| compound | symmetry | system | lab value | method | remark | top optical phonon [cm⁻¹] |
|---|---|---|---|---|---|---|
| CaLaPtCu | P3m1 | - | - | PET-OMat-S (machine-learned potential) | without LO-TO splitting | 195 |
| CdCN2 (cadmium cyanamide) | R-3m | +1.5% uniaxial strain along [11-20], other dimensions held | - | r²SCAN | without LO-TO splitting | 2030 |
| ordered ZnS0.25Se0.5Te0.25 | Pmm2 | +3.6% shear strain between [100] and [010] | - | r²SCAN | without LO-TO splitting | 288 |
| α-tin monosulfide | - | at 1.5 GPa | - | PET-OMAD-S (machine-learned potential) | without LO-TO splitting | 281 |
| ScInS2 | P63/mmc | -4.5% biaxial strain in the (0001) plane | - | PBEsol+D3(BJ)-ATM | without LO-TO splitting | 406 |
| MgPb2S3 | Immm | - | - | PET-OMat-S (machine-learned potential) | without LO-TO splitting | 234 |
| V2CSn MAX phase | P63/mmc | - | - | HISS | without LO-TO splitting | 694 |
| LaAg4In2 | I4/mmm | - | - | GGA-PBEsol | without LO-TO splitting | 212 |
| ordered LaBr2I0.5Cl0.5 | Amm2 | - | - | r²SCAN | without LO-TO splitting | 214 |
| AlN (aluminum nitride) | Fm-3m | -1% biaxial strain in the (110) plane | AlN (F-43m): highest zone-centre phonon 646 cm⁻¹ (film, infrared spectroscopic ellipsometry) | GGA-PBEsol | without LO-TO splitting | 506 |
| ScAlN2 | P4/nmm | at 4.5 GPa | - | PET-OMAD-S (machine-learned potential) | without LO-TO splitting | 781 |
| Cs2HgClBr3 | Immm | +0.5% biaxial strain in the (100) plane | - | GGA-PBEsol | without LO-TO splitting | 189 |
| Mn3Co4Si | I4/mmm | - | - | r²SCAN | without LO-TO splitting | 353 |
| rocksalt yttrium nitride | Fm-3m | - | - | rVV10 | without LO-TO splitting | 187 |
| ordered GaSBr0.5I0.5 | Pmm2 | - | - | HSE06+D3(BJ) | without LO-TO splitting | 364 |
| Hf2S3Te | P3m1 | - | - | r²SCAN+rVV10 | without LO-TO splitting | 319 |
| CaO2 (calcium peroxide) | Pa-3 | - | - | DFT-LDA | without LO-TO splitting | 923 |
| ordered HgS0.8Te0.2 | I-4m2 | - | - | Stillinger-Weber (force field) | without LO-TO splitting | 345 |
| ordered SrRu2SiAs0.5P0.5 | Amm2 | - | - | r²SCAN | without LO-TO splitting | 404 |
| Cd2OS | P3m1 | at 1.5 GPa | - | r²SCAN | without LO-TO splitting | 429 |
| ordered CdS0.2Se0.6Te0.2 | R3m | - | - | Stillinger-Weber (force field) | without LO-TO splitting | 351 |
| MgZn2S3 | I-4m2 | at 2 GPa | - | GGA-PBEsol | without LO-TO splitting | 399 |
| MnSeF | P3m1 | +2.25% shear strain between [11-20] and [1-100] | - | r²SCAN+rVV10 | without LO-TO splitting | 316 |
| TaSi2C3 | P3m1 | - | - | PET-OMAD-S (machine-learned potential) | without LO-TO splitting | 800 |
| stannite copper zinc germanium sulfide | - | -1% biaxial strain in the (001) plane | - | GGA-PBEsol | without LO-TO splitting | 373 |
| BaMg6In2 | P4/mmm | - | - | GGA-PBEsol | doubtful: the k-mesh, or the interpolation on it, may be too coarse; without LO-TO splitting | 238 |
| SrRh2P2 | P3221 | - | - | SevenNet-l3i5 (machine-learned potential) | without LO-TO splitting | 448 |
| Ga2AlP2As | P-3m1 | at 4.5 GPa | - | HSE | without LO-TO splitting | 315 |
| SrAl2O4 (strontium aluminate) | Pnma | at 5 GPa | - | r²SCAN | without LO-TO splitting | 792 |
| Pt4AgTiCu4 | Pmmm | -3% biaxial strain in the (100) plane | - | r²SCAN | without LO-TO splitting | 272 |
| Sr2Sc2O5 | C2/m | on the lattice of Ba2Sc2O5 | - | r²SCAN | without LO-TO splitting | 588 |
| W2Co3Cu | R-3m | - | - | SevenNet-l3i5 (machine-learned potential) | without LO-TO splitting | 392 |